hexagonal lanthanum oxide (-1% biaxial strain in the (0001) plane) was studied in DFT-PBEsol, where its volume equals 15.8 Å³ per atom. When unstrained La2O3 (Ia-3) is measured, the volume is 18.62 Å³/atom (diffraction).